Computed values

- Ge₂IrTi [Pmn2₁], in the unit cell of TiNiGe₂: AM05 DOS near E_F (about ±0.2 eV) 0.512 states/eV per atom
- ordered Sc₀.₇₅Al₀.₂₅N [C2/m], (001) biaxial strain, ε = -0.8%: PBEsol a-axis lattice constant 10.15 angstrom, cell length b 3.068 angstrom, lattice parameter c 5.397 angstrom, theoretical density 4.362 g/cm3, mean NN distance 2.145 angstrom, min. Sc–1NN distance 2.171 angstrom
- AuBiF₄ [Cmmm]: revTPSS (remark: doubtful) directionally averaged hole effective mass (harmonic mean) 2.579 m_0
- bcc Sb: LDA cell volume per atom 26.0 Å3/atom [expt.: Sb (R-3m): volume = 30.21 Å³/atom (299 K, diffraction)]
- AlF3 [Cmcm]: PBEsol (remark: doubtful: it includes the strain energy of another functional's geometry) formation energy per atom -3.52 eV per atom [expt.: AlF3 (R-3c): formation enthalpy = -1510.4 kJ/mol (single crystal, 298.15 K, fluorine combustion calorimetry)]
- WSSe, sheet, +1% uniaxial strain along a shortest lattice vector: vdW-DF-C09 directionally averaged hole effective mass (harmonic mean) 0.465 m_0, strain energy per atom 1.160 meV atom⁻¹, uniaxial stress (tension positive) 1.213 N/m
- wurtzite InSb [P63mc]: PET-OMAD-S (machine-learned potential) (remark: without LO-TO splitting) highest-frequency Γ mode without LO–TO splitting 174 cm-1 [expt.: InSb (F-43m): highest zone-centre phonon = 184.8 cm⁻¹]
- MoN₂Ta [P6̄m2]: PET-MAD-S 1.6 (machine-learned potential) C44 141.7 GPa
- LuTa3O9 [P21/m]: r2SCAN a-axis lattice constant 5.205 angstrom, cell length b 7.421 angstrom, lattice parameter c 8.229 angstrom, theoretical density 9.013 g/cm3, mean NN distance 1.958 angstrom, angle β between the conventional lattice vectors a and c 92.53 deg
- C₆GeSi₅ [P3m1]: GFN1-xTB (tight binding) cell volume per atom 11.4 Å3/atom
- AlAs₆Ga₂In₃ [C222]: r2SCAN cell volume per atom 25.5 Å3/atom
- BiLa₂ [I4/mmm]: LDA DOS near E_F (about ±0.2 eV) 1.368 states/eV per atom
- AgIn₂NaS₄ [C2/m], pressure: 1 GPa: HSE06@PBE calculated minimum direct energy gap 2.070 eV
- CeYCo4Si4 [C2/m], +2% biaxial strain in the (001) plane: LDA a-axis lattice constant 10.57 angstrom, cell length b 3.914 angstrom, lattice parameter c 7.563 angstrom, theoretical density 6.605 g/cm3, mean NN distance 2.383 angstrom, min. Si–1NN distance 2.224 angstrom
- ordered Si₀.₅Ge₀.₅ [P3m1]: PBEsol calculated VBM–CBM gap 0.38 eV [expt.: Si0.5Ge0.5 (alloy, amorphous): optical gap = 1.43 eV (film, hydrogenated a-Si,Ge:H, about 50 at.% Ge, magnetron sputtered, Tauc plot)]
- Ag [I4/mmm]: GFN1-xTB (tight binding) (remark: doubtful: the cell is unstable against strain in DFT) C11 99.36 GPa, C12 116.0 GPa, C13 104.5 GPa, C33 141.9 GPa, C44 32.00 GPa